First-principles data

Crystal; Space group; System; Theory; Result; expt.
NiHfS2; R3m, rhombohedral; -; HSE06; calculated band gap 0.2 eV; -
Ruddlesden–Popper Li2SrNb2O7; I4/mmm, tetragonal; -; HSE06; mean atomic volume 12 Å³ per atom; volume 11.76 Å³/atom (diffraction)
BaTi(AsO4)2; C2/m, monoclinic; -; HSE06; calculated band gap 4.3 eV; -
DyPdGa2; Cmcm, orthorhombic; -; r2SCAN; E_form -0.9 eV per atom; -
Th3Pd5; P-62m, hexagonal; -; r²SCAN+rVV10, from the Fermi surface; directionally averaged Drude plasma energy 3.40 eV; -
LaThSb2; R-3m, rhombohedral; -; isotropic Eliashberg theory in PBEsol; isotropic Eliashberg Tc 0.0 K; -
Hg5As2I4; I-4; -; r²SCAN+rVV10; "theoretical density 7.24 g/cm³; decomposition energy ΔEd (compound minus competing phases) 15 meV/atom; E_coh per atom 1.64 eV per atom"; -
AsPSe3; R3m, rhombohedral; -; r²SCAN+rVV10; calculated Kane energy at the minimum direct band gap 0.54 eV; -
Rb2Bi2Al2O7; P-3m1; -; r2SCAN; magnetic moment per atom 0.0 μB per atom; -
NiO2; Pnnm, orthorhombic; -; r²SCAN+rVV10; E_form -0.9 eV per atom; -
RbBS2; R3m; -; r²SCAN+rVV10; "theoretical density 2.34 g/cm³; decomposition energy ΔEd (compound minus competing phases) 95 meV/atom; E_coh per atom 4.24 eV per atom"; -
Cs2BiReO6; R3m, rhombohedral; -; r2SCAN; mean atomic volume 17 Å³ per atom; -
hexagonal La2O3; P-3m1; -; r2SCAN; conduction-band effective mass 1.70 m0; -
SbAsO4; P2_1/m, monoclinic; -; r2SCAN; "smallest principal effective mass of holes 0.46 m0; hole effective mass in the heaviest direction 6.73 m0; hole density-of-states effective mass 2.52 m0; vertical energy spacing from the valence band edge to the next band below 0.00 eV; smallest separation ΔE_min to the next band for near-edge hole states 0.00 eV; abs(Ev↑ − Ev↓) 0.00 eV"; -
TlCrSn2Se6; P-31m, trigonal; -; r²SCAN+rVV10, averaged at 300 K; avg. mh* 0.75 m0; -
RbHg2AsBr2; P-4m2, tetragonal; -; r²SCAN+rVV10; E_form -0.8 eV per atom; -
NaPbBi; P-6m2, hexagonal; -; r²SCAN+rVV10; "theoretical density 8.14 g/cm³; E_coh per atom 2.31 eV per atom; DOS at EF 0.712 per eV per atom"; -
Ba4H4ICl3; P4mm, tetragonal; -; r²SCAN+rVV10; "max. k_t² 4.0 %; maximum longitudinal piezoelectric strain coefficient 13.9 pC/N; piezoelectric coefficient e33 along the direction of its maximum 0.34 C/m²; maximum e31,f 0.18 C/m²; highest longitudinal piezoelectric g constant 160.2 mV m/N; highest thin-film figure of merit for energy harvesting (e31,f²/ε) 0.4 GPa"; -
NaBeSi2P; P3m1, trigonal; -; r2SCAN; magnetic moment per atom 0.0 μB per atom; -
SrMgBi2; P4/nmm, tetragonal; -; r2SCAN; "theoretical density 6.82 g/cm³; decomposition energy ΔEd (compound minus competing phases) 17 meV/atom; E_coh per atom 2.74 eV per atom; DOS at EF 0.24 per eV per atom"; -
MgMn2As2; P-3m1, trigonal; -; r2SCAN; max. atomic moment 4.00 Bohr magnetons; -
TeO2; P2_12_12_1, orthorhombic; -; r²SCAN+rVV10; "dn_avg/dP 20.86 10⁻³ per GPa; maximum acousto-optic figure of merit M2 for longitudinal waves 56.5 10⁻¹⁵ s³/kg; maximum Brillouin figure of merit n⁷p²/(ρv) 1063.2 10⁻⁹ m² s/kg"; -
LuRh2Sn; I4/mmm, tetragonal; -; PBEsol; electrical resistivity at 300 K 13 micro-ohm cm; -
Ca2Pb; P6_3/mmc, hexagonal; -; r²SCAN+rVV10, from the optical spectrum; intraband plasma frequency 1.53 eV; -
La2O2(CN2); Cmce, orthorhombic; -; r2SCAN; "high-frequency dielectric constant 4.33; wavenumber of the lowest optical phonon at the Γ point 104 cm-1; highest optical phonon frequency for q → 0 including the nonanalytic term 2059 cm-1; average frequency of the IR-active modes 181 cm-1"; -
Ca3UAs4; I4/mmm, tetragonal; -; r²SCAN+rVV10; E_form -1.2 eV per atom; -
CsBO(OH)2; P4bm, tetragonal; -; HSE06; calculated minimum direct energy gap 6.95 eV; -
RbPdP; P4/nmm, tetragonal; -; vdW-DF3-opt2; E_form -0.4 eV per atom; -
Li2CuSn; F-43m, cubic; -; r²SCAN, for the best-conducting or the mean polarisation; lowest plasmon resonance energy (max-conductivity or avg. polarization) 2.26 eV; -
RbVWO6; Cc, monoclinic; element: Rb; a learned potential, harmonic, on a structure that the potential relaxed and DFT didn't; "lowest zone-center optical phonon frequency (MLIP, imaginary shown as negative) 44 cm-1; MLIP highest zone-center phonon frequency without the non-analytical correction 973 cm-1; phonon ω_min over cell-doubling q (ML potential, < 0 if imaginary) 36 cm-1; largest imaginary phonon frequency from a machine-learning potential (given as negative, 0 if none) 0 cm-1; phonon ω_max (MLIP) 997 cm-1; ⟨ωph⟩ (ML potential) 375 cm-1"; -
RbPt2B2; C2/m, monoclinic; -; r2SCAN; "transparency bandwidth above the lowest plasmon energy 1.24 eV; photon-energy span of the hyperbolic band 0.93 eV; chroma C* 9; lightness index L* 51; CIELAB red–green component -1; b* value -9"; -
GeTe3I2; P-3m1; -; rev-vdW-DF2; E_form -0.1 eV per atom; -